First-principles data

We ran r²SCAN on Nb₁₂KC₆O₆ [P-31m] and found that its bulk modulus is 104 GPa.
We ran r2SCAN+rVV10 on In6Al6SbAs11 [P1] and found that its bulk modulus is 67 GPa.
When indium sesquiselenide [Fddd] is calculated with r2SCAN+rVV10, the bulk modulus is 43 GPa. When In2Se3 (beta' (monoclinic, layered), C2/m) is measured, the bulk modulus is 41.7 GPa (powder, synchrotron XRD in diamond anvil cell).
When Ta₃InCdHgTl₂O₁₄ [C2/c] is calculated with r2SCAN+rVV10, the bulk modulus is 162 GPa.
When MgSnI4 [P2/m] is calculated with r²SCAN, the bulk modulus is 10 GPa.
When CdBaTe₂ [I4/mcm] is calculated with r2SCAN+rVV10, the bulk modulus is 38 GPa.
We ran r²SCAN on CaNb3O6 [Immm] and found that its bulk modulus is 184 GPa.
We ran r2SCAN+U on Cr₄FeZnO₈ [F222] and found that its bulk modulus is 196 GPa.
We ran r²SCAN on In₁₁Sc₃Rb₁₂O₂₆ [R3] and found that its bulk modulus is 92 GPa.
When Re₅WSc₃ [Imma] is calculated with r²SCAN, the bulk modulus is 230 GPa.
We ran r2SCAN+rVV10 on VK₂SbSeS₄ [Pnma] and found that its bulk modulus is 16 GPa.
We ran r²SCAN on RhTaGe [Pnma] and found that its bulk modulus is 236 GPa.
We ran r2SCAN+D4 on Sc4Se3SCl4 [P21/m] and found that its bulk modulus is 29 GPa.
When GaTi₈C₄ [I4/m] is calculated with r²SCAN, the bulk modulus is 153 GPa.
When Y₂CsTe₃ [P-6m2] is calculated with r2SCAN+rVV10, the bulk modulus is 36 GPa.
When Ti₃Sc₃N₅ [Cm] is calculated with r²SCAN, the bulk modulus is 204 GPa.
When SnPdF₈ [P-1] is calculated with r2SCAN+rVV10, the bulk modulus is 34 GPa.
We ran r²SCAN on Ca4Al2Sb2Se3 [R-3m] and found that its bulk modulus is 51 GPa.
When Ti5AlGeSi8 [Amm2] is calculated with r²SCAN, the bulk modulus is 133 GPa.
When In₃Hf₂Sc₇Sr₂C₃O₂ [P4mm] is calculated with r²SCAN, the bulk modulus is 77 GPa.
We ran r²SCAN on LiGe₂N₃ [Cmc2₁] and found that its bulk modulus is 136 GPa.
We ran r²SCAN on CaGe2S2 [P-3m1] and found that its bulk modulus is 56 GPa.
When AuPdMo₄N₂ [P-3m1] is calculated with r²SCAN, the bulk modulus is 263 GPa.
We ran r²SCAN on WGaK₃N₄ [Pnna] and found that its bulk modulus is 43 GPa.